1. monoclinic Cd₅S₄Se (space group Cm), +1.5% uniaxial strain along [010]: PBEsol volume 25.4 Å³/atom
2. orthorhombic ZrTiNb₂N₄ (space group Pmm2): r²SCAN energy of formation -1.56 eV/atom
3. PtPdS4 (space group P21/c), on the lattice of PtPdSe4: r²SCAN density of states within about 0.4 eV of the Fermi level 0.133 states/eV per atom
4. rhombohedral Ba₃Sc₄O₉ (space group R3̄): RS-DDH calculated smallest direct gap 5.856 eV
5. fluorite-type PtSn₂: rev-vdW-DF2 (remark: without LO-TO splitting) top optical phonon 135 cm-1
6. monoclinic NaLiMgCl₄ (space group P2/m): SevenNet-l3i5 (machine-learned potential) transverse speed of sound in a polycrystal 2.486 km/s, elastic Debye temperature 291.2 K
7. trigonal In₃Ga₅Se₅S₃ (space group P3m1): LDA hole mass (harmonic mean over directions) 0.247 m_e
8. rhombohedral Li₂AuInCl₆ (space group R3): optB88-vdW calculated band gap 1.80 eV
9. Mo (space group Im-3m), -3% uniaxial strain along [001]: PBEsol+DMFT largest lasting moment of a d shell in the paramagnet 0.030 μB, largest instantaneous moment of a d shell 1.745 μB, mass enhancement of the quasiparticles 1.101
10. Ta2Rh (space group I4/mcm): r²SCAN resistivity from phonons at 300 K (in the basal plane) 70.01 μΩ cm, resistivity from phonons at 300 K (along c) 54.48 μΩ cm, electron-phonon coupling constant λ 0.571, electrons' mean free path at 300 K 2.573 nm
11. TaMoN (space group P4/nmm): PBEsol elastic constant C33 563.8 GPa, elastic constant C44 148.5 GPa, Poisson's ratio (Hill average) 0.264, longitudinal speed of sound in a polycrystal 6.586 km/s, transverse speed of sound in a polycrystal 3.731 km/s, elastic Debye temperature 537.0 K
12. AlInSbBi (space group Pmm2): PBEsol lowest optical phonon at the zone centre (negative if imaginary) 34.77 cm⁻¹
13. tetragonal GeSi₄C₅ (space group I4̄): r²SCAN (remark: doubtful) mean electron mass 0.29 m_e
14. monoclinic TiNb₄ (space group C2/m): r²SCAN lowest optical phonon at the zone centre (negative if imaginary) 86.83 cm⁻¹
15. LiKSTe4 (space group I-4): HISS calculated band gap 0.98 eV
16. wurtzite InAs (space group P63mc), -1.5% biaxial strain in the (0001) plane: r2SCAN+D4 calculated band gap 0.22 eV; vs observed: InAs (wurtzite, P63mc): band gap = 0.44 eV (nanostructure, 300 K, polarized photocurrent spectroscopy)
17. cubic AgZnIn (space group F4̄3m): PBEsol density of states within about 0.2 eV of the Fermi level 0.344 states/eV per atom, mean Fermi velocity 12.58 10⁵ m/s, shear modulus (Hill average) 9.22 GPa, Young's modulus (Hill average) 26.47 GPa, elastic constant C11 77.29 GPa, elastic constant C12 65.47 GPa
18. ZrGeO4 (space group Cmmm), +0.8% biaxial strain in the (010) plane: HSE06 longest distance from Ge to its first shell of neighbours 1.961 Å, strain normal to the (010) plane -0.160 %
19. rhombohedral BaSrBiAsO₆ (space group R3): HSE06 calculated band gap 2.83 eV
20. hexagonal WTi₄C₅ (space group P6̄m2): optB86b-vdW energy of formation -0.26 eV/atom
21. hexagonal MgCdZnS₃ (space group P6₃mc): PET-OMAD-S (machine-learned potential) shear modulus (Hill average) 20.49 GPa, Young's modulus (Hill average) 55.38 GPa, elastic constant C11 89.73 GPa, elastic constant C12 50.32 GPa, elastic constant C13 41.96 GPa, elastic constant C33 111.9 GPa
22. trigonal Zn₂SeCl₂ (space group P3̄m1): SevenNet-0+D3(BJ) (machine-learned potential) shear modulus (Hill average) 13.76 GPa, Young's modulus (Hill average) 36.33 GPa, elastic constant C11 79.43 GPa, elastic constant C12 40.37 GPa, elastic constant C13 13.67 GPa, elastic constant C33 39.28 GPa
23. B2CTe (space group I-42d): PBEsol (remark: without LO-TO splitting) top optical phonon 868 cm-1
24. orthorhombic AuInS₂ (space group Pmn2₁), on the lattice of AgInS2: HSEsol calculated band gap 0.00 eV